At the PET-OMat-S (machine-learned potential) level, a neutral missing Ge atom (v_Ge) (site 2 of 6) in triclinic Sn2SiGe3 in #1 (relative to the pure elements, supercell of 24 atoms) shows an E_form of 2.0 eV.
According to PBEsol, SrMg6In2 in P4/mmm has a compression modulus of 38 GPa.
At the r²SCAN level, the (001) surface of orthorhombic Ti2Pt3 in #63 (4.6 Å thick film) shows an average nearest-neighbor distance of 2.518 Å, a separation of the film's two opposite outermost atomic planes of 2.327 Å and a separation of the closest pair of atoms of 2.500 Å.
At the HSE06 level, the (11-20) surface of rhombohedral B4PAs2Sb in #160 (3.4 Å thick film) shows a conduction band minimum below the vacuum level of 3.9 eV.
According to r²SCAN, the (110) surface of zircon-type TmCrO4 (5.0 Å thick film) has a magnetic moment per atom of 0.5 μB/atom.
According to r²SCAN, the (110) surface of cubic MnRhNiAl in #216 (6.2 Å thick film) has an electronic density of states near the Fermi level (within about 0.2 eV) of 0.535 states/eV per atom, a spin polarization around the Fermi energy of -20.60 % and a maximum spin magnetic moment on a single atom of 4.045 μB.
At the TM level, a 2D sheet of HfSn2S3Se3 (remark: doubtful) shows a conduction band minimum below the vacuum level of 5.4 eV.
According to LDA, monoclinic Ni2Cu3Ag3Al2 in #6 has a magnetic moment per atom of 0.0 μB/atom.
According to r²SCAN, a neutral missing Rh atom (v_Rh) (site 2 of 3) in orthorhombic Mo3Rh5 in #38 (periodic cell with 32 atoms) has an average outward displacement of the defect's nearest neighbors of -0.033 Å and a maximum host-atom displacement Δr_max of 0.087 Å.
At the r²SCAN-L level, the (101) surface of tetragonal TaV2W3 in #123 (11.8 Å thick film) shows a calculated bandgap energy of 0.0 eV.
At the r²SCAN+D3(BJ) level, DySI in Pmmn (remark: not the ground state) shows a maximum spin magnetic moment on a single atom of 4.818 μB.
According to PBEsol+DMFT, tetragonal YMn2Al2C in #123 has a largest persistent d-electron local moment in the paramagnet of 0.975 μB and a maximum short-time (τ = 0) d-shell moment of 2.119 μB.
According to r²SCAN+rVV10, substitutional B on the C site (B_C) in cubic Ni3AuC in #221 (1-in-7 replacement) has an electronic density of states near the Fermi level (within about 0.4 eV) of 0.801 states/eV per atom, a spin polarization around the Fermi energy of -10.95 %, a M_tot per cell of 5.034 μB and a maximum spin magnetic moment on a single atom of 0.234 μB.
At the optB88-vdW level, a neutral missing Pt atom (v_Pt) (site 2 of 5) in monoclinic Y2Pt8P in #8 (periodic cell with 33 atoms) shows an electronic density of states near the Fermi level (within about 0.4 eV) of 0.478 states/eV per atom.
As measured, NiFe (P4/mmm) has a volume of 11.49 Å³/atom (diffraction). At the LDA level, L10 NiFe shows a volume of 10 A^3/atom.
At the r²SCAN+SOC level, monoclinic PtPd5 in #12 shows an electronic density of states near the Fermi level (within about 0.2 eV) of 1.868 states/eV per atom.
According to PBEsol, a neutral missing N atom (v_N) (site 4 of 4) in monoclinic Hf4CN3 in #12 (periodic cell with 48 atoms) has an electronic density of states near the Fermi level (within about 0.4 eV) of 0.259 states/eV per atom.
At the HSE06 level, substitutional Lu on the W site (Lu_W) (6-fold site) in triclinic La2W2O9 (1-in-4 replacement) shows a lattice parameter a of 7.008 Å, a unit cell dimension b of 7.559 Å, a unit cell dimension c of 7.447 Å, a mean distance between the dopant and its 6 nearest neighbours of 2.173 Å and a relative change in volume per atom of 3.679 %.
According to HSE06, the (010) surface of orthorhombic SrAu2SiSe4 in #23 (15.4 Å thick film) has a calculated bandgap energy of 2.1 eV.
At the HSE06 level, the (101) surface of MoRu3Al2 in P4/mmm (8.5 Å film) shows an electron work function of 4.2 eV.
At the HSE06+D3(BJ) level, a neutral missing Te atom (v_Te) (next to 1 Hf and 2 Ta) in triclinic HfTaSe2Te2 in #2 (periodic cell with 24 atoms) shows an electronic density of states near the Fermi level (within about 0.4 eV) of 0.269 states/eV per atom.
According to rVV10, the (010) surface of monoclinic MgSn5Te6 in #12 (13.2 Å thick film) (remark: doubtful: it includes the strain energy of another functional's geometry) has an E_surf of 0.4 J/m^2.
At the HSE06 level, the (110) surface of orthorhombic CaYCu2Ga4 in #38 (8.9 Å thick film) (remark: doubtful: it includes the strain energy of another functional's geometry) shows an E_surf of 1.3 J/m^2.
According to r²SCAN, the neutral Ge self-interstitial (Ge_i) in tetragonal Ge2Si5 in #119 (Ge-rich limit, 70-atom supercell) (remark: doubtful) has an E_form of 4.3 eV.